Calculated properties

Crystal; Space group; experiment; Theory; Remark; Cell volume per atom [Å3/atom]
tetragonal Hf2Pt9In; P4/mmm, #123; -; PET-OMAD-S (machine-learned potential); -; 15.8
M'-type yttrium tantalate; -; volume 12.25 Å³/atom (diffraction); r²SCAN; -; 12.3
rhombohedral AuCoS2; R-3m, #166; -; r²SCAN; -; 16.8
orthorhombic Mg2CdZnO4; Cmmm, #65; -; PBEsol; -; 10.5
A15 V3Pt; Pm-3n, #223; volume 13.89 Å³/atom (diffraction); r2SCAN+rVV10; -; 13.6
C; Fd-3m; volume 5.67 Å³/atom (323 K, diffraction); r²SCAN; -; 5.7
tetragonal LiAl5S4Se4; P-42m, #111; -; r²SCAN; -; 22.7
tetragonal Ga4AsP2Bi; P-42m, #111; -; PET-OMat-S+D3(BJ) (machine-learned potential); -; 23.6
monoclinic Zr2Ni4GaSb; C2/m, #12; -; PBEsol; -; 14.9
orthorhombic NbNi; Pmma, #51; -; PET-OMat-S (machine-learned potential); -; 14.4
PbSn3Se4; Cmmm; -; SG4; -; 26.5
tetragonal FePt3; I4/mmm, #139; FePt3 (Pm-3m): volume 14.42 Å³/atom (diffraction); MACE-MPA-0 (machine-learned potential); -; 14.9
rhombohedral Cs2K2CdAs2; R-3m, #166; -; SevenNet-l3i5 (machine-learned potential); -; 45.2
monoclinic Hg3Zn3Se4Te2; Cm, #8; -; PET-OMat-S (machine-learned potential); -; 29.1
L12 Pt3Sn; Pm-3m, #221; volume 16.00 Å³/atom (diffraction); PET-OMat-S (machine-learned potential); -; 16.7
monoclinic SbAs3Se8; Cm, #8; -; rev-vdW-DF2; -; 25.2
orthorhombic Nb6Mo5Mn; Immm, #71; -; SevenNet-l3i5 (machine-learned potential); -; 16.7
orthorhombic FeCo4Si3; Cmmm, #65; -; LDA; doubtful; 10.0
Y3PtAg2; P4/mmm; -; r²SCAN; -; 22.9
orthorhombic CdMg2O3; Cmc21, #36; -; MACE-MPA-0 (machine-learned potential); -; 13.5
tetragonal LiLaO2; P4/nmm, #129; -; r²SCAN; -; 14.4
orthorhombic Ru2B3C; Fmm2, #42; -; PBEsol; -; 8.7
monoclinic Ir5Ni; Pm, #6; -; PET-OMat-S (machine-learned potential); -; 14.1
Cu2Si; P4/nmm; -; PET-OMAD-S (machine-learned potential); -; 12.5
tetragonal PdAg8; I4/mmm, #139; -; r²SCAN; -; 17.0
orthorhombic Mg2PtH4; Fmmm, #69; -; PBEsol; doubtful: it relaxed to a cell whose proportions differ from the given one's by over 8%; 8.8
hexagonal Zr6Sn2Ge; P-62m, #189; -; PBEsol; -; 21.5
hexagonal ZrAuGa; P63mc, #186; -; PBEsol; -; 18.1
WMoS3Te; Cm; -; PET-MAD-S 1.6+D3(BJ) (machine-learned potential); -; 19.7
cubic Ta4GaSe4S4; F-43m, #216; -; optB88-vdW; -; 21.7
rhombohedral InGa4PAs4; R3m, #160; -; PET-OMat-S+D3(BJ) (machine-learned potential); -; 23.5
Ti3CoZn2; P4/mmm; -; r²SCAN; -; 14.4